1. ZrSnS4 (P-4m2, no. 115): DFT-HSE06 calculated E_g^dir 1.814 eV
2. C29H23OP (Cc), at 2 GPa: MS-B86bl calculated E_g^dir 3.621 eV
3. Tl2PdF3Br (Amm2, no. 38), applied [001]–[100] shear of +6.75%: DFT-r2SCAN calculated E_g^dir 1.466 eV
4. C6H10N4O (P-1), at 1 GPa: HSE06+D3 calculated E_g^dir 5.128 eV
5. Cu2CdSiS4 (I-42m, no. 121): DFT-HSE06 calculated E_g^dir 2.332 eV, median ħω of optical transitions 7.041 eV [experimental value: Cu2CdSiS4 (orthorhombic, Pmn21): band gap 2.45 eV]
6. LiLuNiPb (F-43m, no. 216): DFT (LDA) calculated E_g^dir 0.958 eV
7. manganese(IV) oxide (MnO2) (Pnnm, no. 58), under biaxial strain of +1.5% in the (001) plane: SCAN calculated E_g^dir 0.451 eV [experimental value: unstrained MnO2 (pyrolusite, P42/mnm): band gap 0.25 eV]
8. silicon(IV) oxide (SiO2) (P6322, no. 182): DD-PBE0 calculated E_g^dir 10.31 eV [experimental value: SiO2 (P42/mnm): optical gap 8.75 eV (single crystal, 290 K, optical absorption threshold)]